Computed values

When ordered Hf0.25Ti0.75N (space group R-3m) is calculated with GGA-PBEsol, the energy of formation is -1.94 eV/atom.
When SnSSe (space group P3m1) (P3m1 order with 20% unlike pairs) is calculated with PET-OMat-S+D3(BJ) (machine-learned potential), the energy of formation is -0.45 eV/atom.
We ran GGA-PBEsol on TiMoGe4 (space group P2/c) and found that its energy of formation is -0.35 eV/atom.
We ran SCAN on TaVSe5 (space group P2/m) (remark: doubtful: it includes the strain energy of another functional's geometry) and found that its energy of formation is -0.37 eV/atom.
When Al2PdAu (space group Fm-3m) is calculated with PET-OMat-S (machine-learned potential), the energy of formation is -0.58 eV/atom.
When AgCuSnBi (space group P3m1) is calculated with PET-OMat-S (machine-learned potential), the energy of formation is 0.06 eV/atom.
When cubic Laves phase Au2Na is calculated with GGA-PBEsol, the energy of formation is -0.32 eV/atom.
We ran MACE-MPA-0 (machine-learned potential) on Bi3Ta2N3O4 (space group I-4m2) and found that its energy of formation is -1.01 eV/atom.
When Zn2CdPb (space group F-43m) is calculated with PBE+D3(BJ), the energy of formation is 0.25 eV/atom.
When SbNi6AsO12 (space group F-43m) is calculated with PBE+U, the energy of formation is -1.31 eV/atom.
We ran PBE+D3(BJ) on Bi2Sb2Se3STe2 (space group Cm) and found that its energy of formation is -0.25 eV/atom.
When β-dimolybdenum nitride is calculated with GGA-PBE (remark: doubtful: it includes the strain energy of another functional's geometry), the energy of formation is -0.27 eV/atom. In the lab, it shows a formation enthalpy of -69.61 kJ/mol (powder, 298 K, combustion calorimetry).